LaFe5Al7 (space group C2), Pb substituting for Al (next to 7 Al, 6 Fe and 1 La), 1 in 14
functional: DFT-r2SCAN
remark: doubtful: it includes the strain energy of another functional's geometry
energy of substitution: 1.3 eV

YInO3 (space group P63cm)
functional: vdW-DF2
enthalpy of formation: -2.9 eV atom⁻¹

Cu3VSeS3 (space group R3m)
functional: DFT-PBEsol
electron band mass: 1.60 m₀

chalcopyrite CuBS2, substitutional gold impurity at the copper site, 1 in 8
functional: DFT-HSE06
calculated maximum gap around the Fermi energy: 2.798 eV
calculated HOMO-LUMO energy gap ΔE_HL: 2.798 eV
measured: CuBS2 (I-42d): optical gap = 3.61 eV (at an unstated temperature, by diffuse reflectance, on a powder)

GaY8Ge3Te4 (space group R-3m), neutral antisite gallium on the germanium sublattice, 32-atom cell
functional: DFT-r2SCAN
D(E) averaged from about 0.4 eV below to about 0.4 eV above E_F: 0.438 states/eV per atom

Sn2Se3 (010) surface (space group Pnma), 6.0 Å film
functional: DFT (LDA)
remark: doubtful: it includes the strain energy of another functional's geometry
E_surf: 0.5 J/m2

Co7Ta6 (space group R-3m), substitutional nickel impurity at the cobalt site (6-fold site), 1 in 28
functional: DFT-r2SCAN
D(E) averaged from about 0.4 eV below to about 0.4 eV above E_F: 1.076 states/eV per atom

CsO2Cl (space group Cmcm)
functional: PET-OMat-S (machine-learned potential)
V/N: 25 A^3/atom

Mn2TiCrTe6 (space group R3)
functional: PBEsol+DMFT
largest lasting magnetic moment of any d shell in the paramagnetic regime: 3.883 μ_B
maximum short-time (τ = 0) d-shell moment: 3.986 μ_B

Hg2GeTe4 (space group I-4), substitutional aluminum impurity at the mercury site (site 2 of 2), 1 in 10
functional: SevenNet-0 (machine-learned potential)
energy of substitution: -0.8 eV

Zn3Hg3Se2Te4 (space group Cm), neutral vacant selenium site (site 1 of 2), 36-atom cell
functional: DFT-PBEsol
calculated maximum gap around the Fermi energy: 0.270 eV
calculated HOMO-LUMO energy gap ΔE_HL: 0.270 eV

CuUAs2 (space group P4/nmm)
functional: BEEF-vdW
D(E) averaged from about 0.4 eV below to about 0.4 eV above E_F: 1.258 states/eV per atom
spin polarization near the Fermi level: 79.58 %
maximum local spin moment: 2.215 μ_B

LiPoO2Br (space group P21/m), (001) surface, 14.3 Å film
functional: DFT-r2SCAN
calculated direct band gap: 2.130 eV

NiInSb (space group F-43m)
functional: optB88-vdW
remark: doubtful
D(E) averaged from about 0.4 eV below to about 0.4 eV above E_F: 0.363 states/eV per atom

Pd4CuO8 (space group R3m)
functional: DFT-r2SCAN
net spin moment: 0.0 μB/atom

Na4TiO4 (space group P-1), neutral Na vacancy (site 3 of 4), 36-atom cell, from the pure elements
functional: MACE-MPA-0 (machine-learned potential)
formation enthalpy: 2.5 eV

Ga2Sc4O (100) surface (space group I4/mmm), 6.3 Å film
functional: DFT-PBEsol
work function φ: 3.1 eV

InTlSc2Se4 (space group P2/m)
functional: evGW@r²SCAN
calculated E_gap: 0.8 eV

Zr2TiN2 (space group C2/m), (010) surface, 9.2 Å film
functional: DFT-PBEsol
E_surf: 1.8 J/m2

Pd2S3 (space group Pmmn), neutral vacant palladium site, 30-atom cell, Pd-rich
functional: HSE06+D3(BJ)
remark: doubtful: it includes the strain energy of another functional's geometry
formation enthalpy: 3.1 eV

NpS2 (space group P4/nmm)
functional: DFT-r2SCAN
D(E) averaged from about 0.4 eV below to about 0.4 eV above E_F: 0.803 states/eV per atom
spin polarization near the Fermi level: 77.12 %
maximum local spin moment: 3.579 μ_B

Lu2O3 (space group R-3c), N substituting for O, 1 in 18
functional: DFT-PBEsol
energy of substitution: 5.5 eV

Cu2HgIn2S5 (space group P1), Zn substituting for In (site 1 of 2), 1 in 8
functional: DFT-r2SCAN
lattice parameter a: 3.933 angstrom
b: 5.577 angstrom
c lattice constant: 10.50 angstrom
mean distance between the dopant and its 4 nearest neighbours: 2.355 angstrom
volumetric strain based on volume per atom: -1.515 %

MoCa3O6 (space group R-3)
functional: DFT-r2SCAN
enthalpy of formation: -3.0 eV atom⁻¹